{"compound": "ε-Cu₃Sn", "space_group": "Pmmn, orthorhombic", "system": "(100) slab, film thickness 6.4 Å", "method": "PBE+D3(BJ)", "vacuum work function [eV]": 4.61}
{"compound": "Na2BaMgPNO8", "space_group": "P3", "method": "MACE-MPA-0+D3(BJ) (machine-learned potential)", "E_f [eV per atom]": -2.11}
{"compound": "Sn₂GeSi₃N₈", "space_group": "Pm, monoclinic", "system": "neutral Ge antisite on the Si site (site 2 of 3), vs. pure elements, 28 atoms/cell", "method": "GGA-PBE", "remark": "doubtful: it includes the strain energy of another functional's geometry", "formation enthalpy [eV]": 2.35}
{"compound": "Ti₂NbTa₂C₅", "space_group": "Cm, monoclinic", "system": "neutral missing Ti atom (site 2 of 2), 30-atom supercell", "method": "GGA-PBEsol", "density of electronic states g(E) within roughly 0.4 eV on either side of the Fermi level [states/eV per atom]": 0.269}
{"compound": "MgZn₃Sn₂Ge₂N₈", "space_group": "P1, triclinic", "method": "PET-OMat-S (machine-learned potential)", "volume [Å^3/atom]": 12.9}
{"compound": "CoRhAgCu", "space_group": "P1, triclinic", "method": "GGA-PBEsol", "calculated band-gap energy [eV]": 0.00}
{"compound": "GaAl₃AsSb₃", "space_group": "R3m, rhombohedral", "system": "(112̄0) slab, film thickness 10.8 Å", "method": "r2SCAN+rVV10", "remark": "doubtful: it includes the strain energy of another functional's geometry", "γ_surf [J m⁻²]": 0.72}
{"compound": "AlIr", "space_group": "R-3m", "system": "(11-20) surface, 8.4 Å film", "method": "r2SCAN meta-GGA", "vacuum work function [eV]": 4.47}
{"compound": "BaPtP", "space_group": "P2₁3, cubic", "system": "neutral O interstitial, vs. pure elements, 24 atoms/cell", "method": "PW91", "remark": "doubtful: it includes the strain energy of another functional's geometry", "formation enthalpy [eV]": -2.47}
{"compound": "W₂Mo", "space_group": "Fmmm, orthorhombic", "system": "(001) slab, film thickness 13.5 Å", "method": "GGA-PBE", "density of electronic states g(E) within roughly 0.2 eV on either side of the Fermi level [states/eV per atom]": 0.659}
{"compound": "HfSnS₂Se₂", "space_group": "P3m1, trigonal", "method": "HSE06 hybrid DFT", "calculated widest band gap in the vicinity of the Fermi level [eV]": 1.432, "calculated gap between the highest occupied and lowest unoccupied levels [eV]": 1.432}
{"compound": "InP", "system": "(110) film, about 13 Å thick, with arsenic in place of the outermost phosphorus", "method": "GGA-PBE", "mean NN distance [angstrom]": 2.570, "out-of-plane distance between the outermost atoms [angstrom]": 11.31, "d_NN between a substituted site and the rest of the film [angstrom]": 2.617}
{"compound": "HfTaNbC₃", "space_group": "Imm2, orthorhombic", "method": "PET-OMat-S (machine-learned potential)", "compression modulus [GPa]": 276}
{"compound": "ordered In₀.₅Al₀.₅N", "space_group": "Cm, monoclinic", "method": "DFT-LDA", "calculated widest band gap in the vicinity of the Fermi level [eV]": 1.228, "calculated gap between the highest occupied and lowest unoccupied levels [eV]": 1.228, "experiment": "In0.5Al0.5N (alloy, wurtzite, P63mc): optical gap = 2.56 eV (film, sputtered on sapphire, degenerate n-type 10^20-10^21 cm-3, Burstein-Moss shifted)"}
{"compound": "C15 Laves phase TaV₂", "system": "neutral missing vanadium atom, 24-atom supercell", "method": "GGA-PBE", "mean outward relaxation of the nearest neighbours around the defect [angstrom]": -0.146, "maximum host-atom displacement [angstrom]": 0.168}
{"compound": "La2Si3N4O3", "space_group": "P-421m", "system": "(100) surface, 11.7 Å film", "method": "vdW-DF-cx", "calculated band-gap energy [eV]": 1.93}
{"compound": "Cd₄SSeTe₂", "space_group": "R3m, rhombohedral", "system": "(112̄0) slab, film thickness 11.0 Å", "method": "GGA-PBEsol", "electron affinity [eV]": 4.24}
{"compound": "Ge₄S₂SeTe", "space_group": "Pm, monoclinic", "system": "neutral missing Ge atom (site 1 of 4), vs. pure elements, 32 atoms/cell", "method": "MACE-MPA-0 (machine-learned potential)", "remark": "doubtful: it includes the strain energy of another functional's geometry", "formation enthalpy [eV]": 0.49}
{"compound": "C", "space_group": "R3̄m, rhombohedral", "method": "DFT-LDA", "volume [Å^3/atom]": 9.0, "experiment": "C (Fd-3m): volume = 5.67 Å³/atom (313 K, diffraction)"}
{"compound": "CsRbTl2Cl6", "space_group": "F-43m", "method": "MS2", "remark": "doubtful: it includes the strain energy of another functional's geometry", "ΔH_mix relative to CsTlCl₃ (Fm3̄m) and RbTlCl₃ (Fm3̄m) [meV per atom]": 0.158}
{"compound": "chalcopyrite MgGeP₂", "method": "r2SCAN meta-GGA", "calculated E_g^dir [eV]": 1.736, "experiment": "MgGeP2 (sphalerite, F-43m): band gap = 2.0 eV"}
{"compound": "ordered Si₀.₅Ge₀.₅", "space_group": "Iba2, orthorhombic", "system": "(100) slab, 10.2 Å thick hydrogen-passivated film", "method": "SevenNet-l3i5 (machine-learned potential)", "γ (relative to bulk and molecular H₂) [J m⁻²]": 0.217}
{"compound": "HfTa₃O₈", "space_group": "Pmmm, orthorhombic", "method": "r2SCAN meta-GGA", "density of electronic states g(E) within roughly 0.4 eV on either side of the Fermi level [states/eV per atom]": 0.355}
{"compound": "InSb", "system": "(110) film, about 9 Å thick, with P for the outermost Sb", "method": "DFT-LDA", "ionization energy [eV]": 5.05}
{"compound": "BeZn5O6", "space_group": "P31m", "system": "B substituting for Zn (site 1 of 2), 6.67% B", "method": "GGA-PBE", "a [angstrom]": 5.463, "cell parameter along the c axis [angstrom]": 5.087, "mean dopant–neighbour distance over the 4 closest atoms [angstrom]": 1.534, "lattice volume change on a per-atom basis [%]": -3.090}
{"compound": "GeSiO4", "space_group": "P-421m", "system": "(001) surface, 16.7 Å film", "method": "GGA-PBEsol", "ionization energy [eV]": 6.34}
{"compound": "Ba2HfZrO6", "space_group": "P4/mmm", "system": "K substituting for Ba, 25% K", "method": "revPBE", "remark": "doubtful: the moment doesn't fit the electron count, so bands are partly filled on this k-mesh", "net spin magnetic moment per cell [Bohr magnetons]": 0.671, "largest single-site spin moment (m_max) [Bohr magnetons]": 0.062}
{"compound": "CuBiSCl₂", "space_group": "Cmcm, orthorhombic", "system": "neutral Bi self-interstitial, 30-atom supercell", "method": "PBE+D3(BJ)", "maximum host-atom displacement [angstrom]": 1.574}
{"compound": "ordered InP₀.₆As₀.₄", "space_group": "Cm, monoclinic", "method": "r2SCAN meta-GGA", "calculated widest band gap in the vicinity of the Fermi level [eV]": 0.676, "calculated gap between the highest occupied and lowest unoccupied levels [eV]": 0.676, "experiment": "InP0.6As0.4 (alloy, F-43m): band gap = 0.93 eV (film, 4 K, photoluminescence)"}
{"compound": "ordered In₀.₅Ga₀.₅N", "space_group": "P3m1, trigonal", "method": "GGA-PBEsol", "elastic stiffness c44 [GPa]": 59.84}
{"compound": "K₂RhF₆", "system": "(10-10) film, about 10 Å thick, with sodium in place of the outermost potassium", "method": "AM05", "net magnetization [μB/atom]": 0.11}
{"compound": "BiSbTe₃", "space_group": "R3m, rhombohedral", "system": "sheet, number of layers: 3", "method": "RPBE+D3", "remark": "doubtful", "ionization energy [eV]": 4.44}